Computed values

## strontium dialuminate (C2/c, no. 15)
r2SCAN results
theoretical lowest direct bandgap: 4.473 eV
expt.: SrAl4O7 (C2/c): optical gap = 5.11 eV (powder, doped with 15% Dy3+, combustion synthesis, UV absorption)

## In3NAs2 (P3m1, no. 156), +1% (10-10) biaxial strain
LDA results
volume: 23.4 Å³ per atom

## Al4PAsSb2 (Pmm2, no. 25)
HSEsol results
theoretical energy band gap: 1.54 eV

## LaZnCu4 (F-43m, no. 216)
r2SCAN results
resistivity ρ at 300 K: 32.5 uOhm cm

## lithium peroxide (P4_2/mnm, no. 136), -3% (001) biaxial strain
HSE06 results
theoretical energy band gap: 5.54 eV
expt.: unstrained LiO (P63/mmc): optical gap = 3.0 eV (powder, 295 K, UV/Vis diffuse reflectance)

## MgCdHgTe3 (Imm2)
PBEsol results
volume: 34.0 Å³ per atom

## GaAlNAs (P-4m2, no. 115), lattice fixed to that of GaAlNP
vdW-DF3-opt1 results
electronic density of states near the Fermi level (within about 0.2 eV): 0.133 states/eV per atom

## Ba3PtO4 (I4/mmm), -1% biaxial strain in the (001) plane
HSE06 results
lowest zone-center optical phonon frequency (negative if imaginary): -31.31 cm^-1

## Mn2InAl (P4/mmm, no. 123)
r2SCAN results
remark: doubtful
VRH shear modulus G: 49.78 GPa
polycrystalline Young's modulus (Hill): 122.7 GPa
elastic tensor component C11: 146.7 GPa
elastic tensor component C12: 34.83 GPa
elastic tensor component C13: 54.22 GPa
elastic tensor component C33: 110.4 GPa

## Sr4SbCl5 (Immm)
GW (G₀W₀@r²SCAN) results
theoretical energy band gap: 2.88 eV

## niobia (C2/m, no. 12), -0.8% strain applied along the [100] axis
SOGGA11 results
remark: doubtful: it relaxed to a cell whose proportions differ from the given one's by over 8%
lowest zone-center optical phonon frequency (negative if imaginary): 108.3 cm^-1
average electronic part of the relative permittivity: 3.956
direction-averaged n(0): 1.989
expt.: unstrained Nb2O5 (B, C2/c): refractive index = 2.64 (at 632.8 nm)

## Co6In2CN (Fm-3m, no. 225)
r2SCAN results
electronic density of states near the Fermi level (within about 0.4 eV): 0.429 states/eV per atom
spin polarization near E_F: -32.44 %
highest zone-center phonon frequency of the computed cell: 628.1 cm^-1
largest single-site spin moment (m_max): 1.202 μB